According to r²SCAN, Li3SbS3Te (R3m) has an E_form of -0.8 eV/atom.
According to r²SCAN, NbMo2Si6 (C222) (+1% equibiaxial strain in (001)) has a lowest ω_opt(Γ) (< 0 if imaginary) of 180.7 1/cm.
At the BEEF-vdW level, Mg2HfZn6 (P6/mmm) shows an average volume per atom of 17 A^3/atom.
According to r2SCAN+D4, Bi4Te4I3Cl (Cm) has an E_form of -0.6 eV/atom.
At the OFR2 level, ScTaO4 (I-4m2) shows an orientationally averaged effective hole mass (harmonic average) of 1.778 m_e.
According to vdW-DF-cx, Ge2Sn (Imm2) has a DOS within ~0.2 eV of EF of 0.037 states/eV per atom.
According to r²SCAN, ZrVMo (P3m1) (fixed ZrNbMo cell) has a ρλ figure of merit for basal-plane transport of 12.78 10⁻¹⁶ Ω m² and an out-of-plane (c-axis) ρλ product of 6.333 10⁻¹⁶ Ω m².
According to LDA, ZrIn2Ga (I4/mmm) has an average volume per atom of 20 A^3/atom.
At the r²SCAN level, Ta8Ag (I4/mmm) shows an average volume per atom of 18 A^3/atom.
At the PET-OMAD-S (machine-learned potential) level, YNbN2 (P6_3/mmc) (+3% equibiaxial strain in (0001)) (remark: without LO-TO splitting) shows a highest Γ-point phonon frequency of 615 1/cm.
At the rSCAN level, AgLi2PS4 (I-42m) (strained +6.75% in shear between [100] and [001]) shows a calculated minimum direct band gap of 2.925 eV.
As measured, unstrained MnCo2Sn (Fm-3m) has a volume of 13.57 Å³/atom (diffraction). According to HSE, L21 MnCo2Sn (-3% equibiaxial strain in (001)) (remark: doubtful) has an average volume per atom of 15 A^3/atom.
At the GGA-PBEsol level, Pb3SnSe3Te (R3m) shows an E_form of -0.5 eV/atom.
At the GGA-PBEsol level, La2PdCuGe2 (P-6m2) (+1.6% axial strain in the [1-100] direction) shows an average volume per atom of 22 A^3/atom.
At the optPBE-vdW level, Mo2AlRh (I4/mmm) shows an E_form of -0.3 eV/atom.
At the MGGAC level, Al2PBi (Pmc2_1) shows an orientationally averaged effective hole mass (harmonic average) of 0.318 m_e.
At the r2SCAN+SOC level, Pd5Si (R32) shows a DOS within ~0.2 eV of EF of 0.628 states/eV per atom.
According to PET-OMAD-S (machine-learned potential), Ag3AsSe4 (P-43m) has an E_form of 0.0 eV/atom.
According to GGA-PBEsol, CuHg2AlTe4 (I-42m) has a stiffness matrix element C44 of 25.70 GPa, a polycrystalline Poisson's ratio ν (Hill average) of 0.333, a longitudinal sound speed in the polycrystalline material of 3.273 km s⁻¹, a S-wave velocity of the polycrystalline material of 1.637 km s⁻¹ and an elastic Debye temperature θD of 175.2 K.
According to r²SCAN, Pt10PdAu (C2/m) has a bulk modulus B0 of 252 GPa.
At the HSE level, Ta2NbN3 (Ima2) (remark: doubtful: it includes the strain energy of another functional's geometry) shows an E_form of -1.3 eV/atom.
According to MEAM (force field), MoPt2 (Immm) (-2% axial strain in the [010] direction) has a ΔE vs. the undeformed cell of 3.548 meV per atom and a uniaxial stress (tension positive) of -3.796 GPa.
According to HISS, Ta2W3Mo2 (R-3m) has a DOS within ~0.2 eV of EF of 0.279 states/eV per atom.
According to MACE-MPA-0 (machine-learned potential), CdHg2ZnTeS3 (Cm) has an average volume per atom of 27 A^3/atom.